DFT results

GGA-PBE run on PrFe4P12 (space group Im-3) finished: lattice parameter a = 7.816 Å [measured: a = 7.813 Å (diffraction)]
GGA-PBEsol run on LiScSTe (space group Pmm2) finished: lattice parameter a = 4.174 Å, lattice parameter b = 4.967 Å, c lattice constant = 4.182 Å, D_calc = 4.051 g/cm³, ⟨dNN⟩ = 2.501 Å, shortest S–neighbor distance in the first coordination shell = 2.412 Å
PBE+U run on NaTi2Cr6O13 (space group R-3) finished: lattice parameter a = 7.849 Å, c lattice constant = 14.10 Å
GGA-PBE run on 8H-SiC, -0.8% uniaxial strain parallel to [1-100] finished: lattice parameter a = 3.078 Å, c lattice constant = 20.25 Å, D_calc = 3.190 g/cm³, ⟨dNN⟩ = 1.887 Å, shortest C–neighbor distance in the first coordination shell = 1.886 Å, first-shell C bond distance (max.) = 1.902 Å [measured: unstrained SiC (2H wurtzite, P63mc): density = 3.2 g/cm³ (single crystal, X-ray density, X-ray diffraction); unstrained SiC (8H, P63mc): a = 3.079, c = 20.147 Å (300 K)]